First-principles data

Formula  Symmetry  System  Theory  Remark  Result  experimental value
chalcopyrite silver indium telluride  -  -  r²SCAN  -  V/N 34.1 Å3/atom  volume = 33.02 Å³/atom (diffraction)
SnSi₃O₈  Fmm2  -  WC  doubtful  harmonic average of the effective mass of holes over crystal directions 1.868 m0  -
Ti₂Si₃C₅  P3m1  under 20 GPa  WC  -  calculated energy gap 1.04 eV  -
W₃VO₈  Cmmm  -  PBE  doubtful  mass density 9.174 g cm⁻³; mean nearest-neighbour distance 1.972 Å; a 6.872 Å; unit-cell parameter b 6.910 Å; cell length c 5.569 Å; average nearest-neighbor distance at the 6-coordinate W site 2.023 Å  -
Cs₃CuF₅  P4/mbm  +3% uniaxial strain parallel to [110]  PBE  -  magnetic moment 0.11 Bohr magnetons per atom  -
TaWSe₄  P-6m2  -  PBE+D3(BJ)  -  V/N 20.6 Å3/atom  -
TiFePdSi2  I-4m2  on the lattice of ZrFePdSi2  WC  -  calculated energy gap 0.00 eV  -
BiSbSeTe₂  R3m  -  PBE+D3(BJ)  without LO-TO splitting  highest phonon wavenumber at q = 0 (without LO–TO splitting) 170 cm-1  -
PbTi₂SnO₆  P4/mmm  under 6 GPa  r²SCAN  -  harmonic average of the effective mass of holes over crystal directions 0.412 m0  -
Mn3Ni  Pm-3m  -  PBE  not the ground state  mass density 8.681 g cm⁻³; mean nearest-neighbour distance 2.473 Å; a 3.497 Å; average nearest-neighbor distance at the 12-coordinate Mn site 2.473 Å  -
Sn3Si5  Cm  -  PBEsol  -  V/N 24.9 Å3/atom  -
HfZrSi₂O₈  I-4m2  -  PBE  -  formation energy from the elements -3.10 eV per atom  -
Sc₃CdC  Pm-3m  -  PBE  -  density of states within about 0.2 eV of the Fermi energy 1.296 states/eV per atom; Hill shear modulus 47.85 GPa; VRH-averaged elastic modulus E 122.4 GPa; elastic tensor component C11 133.2 GPa; elastic tensor component C12 72.03 GPa; elastic tensor component C44 64.58 GPa  -
In2NAs  P3m1  -  PBE  -  V/N 22.8 Å3/atom  -
HfSiO₄ (hafnium orthosilicate)  F-43m  -  rev-vdW-DF2  -  calculated energy gap 4.40 eV  HfSiO4 (amorphous): band gap = 6.0 eV
Mo₂SSe₃  P3m1  under +4.5% shear between [1-100] and [11-20]  r²SCAN  -  calculated energy gap 0.76 eV  -